Calculated properties

| Formula | Space group | System | observed | Method | Remark | Result |
|---|---|---|---|---|---|---|
| Zr6Sc2AsP3 | Amm2 | - | - | r²SCAN | - | average DOS within approximately ±0.4 eV of the Fermi level 0.592 states/eV per atom |
| In5Ti4Sc | P4/mmm | - | - | PET-OMat-S (machine-learned potential) | - | incompressibility 85 GPa |
| InAu2Ti3 | P4/mmm | - | - | DFT-LDA | - | average DOS within approximately ±0.2 eV of the Fermi level 1.183 states/eV per atom |
| MoV2CrN4 | P-3m1 | biaxially strained by +2% in the (0001) plane, cell otherwise fixed | - | SCAN+rVV10 | - | average DOS within approximately ±0.2 eV of the Fermi level 0.365 states/eV per atom; E_strained − E_unstrained 17.41 meV/atom; mean in-plane stress σ∥ (positive = tensile) 15.40 GPa |
| CrMo3N4 | R-3m | - | - | SCAN+rVV10 | - | DOS spin polarization near EF 10.00 % |
| GaV2O6 | C2/m | - | - | GGA-PBEsol | - | average DOS within approximately ±0.2 eV of the Fermi level 0.428 states/eV per atom; DOS spin polarization near EF 86.42 %; largest on-site spin moment 0.497 μ_B |
| MoTiHf2N2 | Amm2 | - | - | PET-OMat-S (machine-learned potential) | - | Hill shear modulus 90.51 GPa; Young's modulus E in the Hill approximation 237.8 GPa; Voigt-Reuss-Hill Poisson ratio ν_VRH 0.314; longitudinal sound velocity vl (polycrystalline) 5.618 km s⁻¹; aggregate shear-wave velocity VS 2.927 km s⁻¹; Debye temperature ΘD from the average sound velocity 406.0 K |
| In3AlP2Sb2 | P-4m2 | - | - | mBEEF | - | volume 28.3 Å³/atom |
| ScInB2N4 | I-42m | with the lattice vectors of InGaB2N4 | - | HSE | - | theoretical minimum direct band gap 3.514 eV; stiffness matrix element C11 360.5 GPa; stiffness matrix element C12 206.2 GPa; stiffness matrix element C13 244.0 GPa; stiffness matrix element C33 515.0 GPa; stiffness matrix element C44 -14.19 GPa |
| CuGaTeS | Cc | - | - | HSE | - | minimum distance from Cu to its nearest neighbors 2.323 Å; largest Cu–ligand distance in the first coordination shell 2.612 Å |
| Al2Mg2Se5 | P-3m1 | at a pressure of 1 GPa | - | PBEsol+D3(BJ) | - | electron band mass 0.18 m_0 |
| NiGe | F-43m | - | - | HSE | - | average DOS within approximately ±0.2 eV of the Fermi level 0.392 states/eV per atom; Fermi-surface average of vF 10.74 10⁵ m/s |
| Ni3Co4Ag | C2/m | - | - | SevenNet-l3i5 (machine-learned potential) | - | Hill shear modulus 74.68 GPa; Young's modulus E in the Hill approximation 198.5 GPa; Voigt-Reuss-Hill Poisson ratio ν_VRH 0.329; longitudinal sound velocity vl (polycrystalline) 5.658 km s⁻¹; aggregate shear-wave velocity VS 2.857 km s⁻¹; Debye temperature ΘD from the average sound velocity 419.0 K |
| RbKMnF6 | F-43m | spins up-up-down-down | - | evGW@r²SCAN | - | theoretical Eg 9.57 eV |
| Fe2ReSi | Fm-3m | - | - | GGA-PBEsol | - | volume 11.6 Å³/atom |
| EuZnSbF | P4/nmm | - | - | r²SCAN | - | 589 nm reflectivity 28.12 %; RI at 589 nm 3.204; optical constant k at λ = 589 nm 0.396; RI at 193 nm 0.696; optical constant k at λ = 193 nm 1.782 |
| CuI2 | C2/m | - | - | rev-vdW-DF2 | - | density ρ 5.696 g/cm3; average nearest-neighbor distance 2.620 Å; unit-cell parameter a 7.657 Å; b-axis lattice constant 3.780 Å; c lattice constant 7.299 Å; conventional unit-cell parameter β 118.9 degrees |
| VGaBa2O6 | Fm-3m | - | - | SCAN | - | ΔEf -2.79 eV per atom |
| GdLi2Au3 | P4/mmm | - | - | GGA-PBEsol | - | volume 17.5 Å³/atom |
| D022 Ni3V | I4/mmm | - | volume 11.14 Å³/atom (diffraction) | r²SCAN | - | volume 10.9 Å³/atom |
| CdPbSeTe | P2/m | - | - | PET-OMat-S (machine-learned potential) | - | volume 29.5 Å³/atom |
| HfAc2N2Te2 | I4/mmm | - | - | mBEEF | - | harmonic average of the effective mass of holes over crystal directions 0.352 m_0; median optical transition energy 5.209 eV |
| Mg2SiO4 | I4/mmm | - | Mg2SiO4 (Pnma): Poisson's ratio 0.238 (300 K, isotropic average from elastic moduli); Mg2SiO4 (gamma): shear modulus 119 GPa; Mg2SiO4 (orthorhombic, Pnma): Young's modulus 201 GPa (polycrystal, 293 K) | GGA-PBEsol | doubtful | Hill shear modulus 33.09 GPa; Young's modulus E in the Hill approximation 93.96 GPa; stiffness matrix element C44 1.10 GPa; Voigt-Reuss-Hill Poisson ratio ν_VRH 0.420 |
| NaGeBiTe3 | P3m1 | +2% uniaxial strain parallel to [0001] | - | rMGGAC | - | electron band mass 0.26 m_0 |
| CdLi4N2 | C2/m | - | - | HSE06+BSE | - | median optical transition energy 4.173 eV |
| In4Ir5Hf | P4/mmm | - | - | r²SCAN | - | volume 17.0 Å³/atom |
| NiAs-type IrSn | P63/mmc | at 3 GPa | IrSn (P63/mmc) at ambient pressure: volume 19.05 Å³/atom (diffraction) | r²SCAN | - | volume 19.2 Å³/atom |
| Cd2Ge3O8 | C2/m | +1.2% uniaxial strain along [100] | - | r²SCAN | - | largest O–ligand distance in the first coordination shell 2.021 Å; mean transverse strain ε_trans -0.342 % |
| Ga2BaB2O7 | Cmcm | -1.5% biaxial strain parallel to (001) | - | r²SCAN | - | theoretical Eg 4.80 eV |
| Ag2BiPO6 | C2/m | - | - | r²SCAN | - | ΔEf -1.23 eV per atom |
| half-Heusler NiErSb | F-43m | - | - | GGA-PBEsol | - | magnetic moment 0.95 μB/atom |
| ZrGe3O8 | C2/m | - | - | r²SCAN | - | density ρ 5.931 g/cm3; average nearest-neighbor distance 1.910 Å; unit-cell parameter a 8.976 Å; b-axis lattice constant 6.009 Å; c lattice constant 4.539 Å; conventional unit-cell parameter β 91.33 degrees |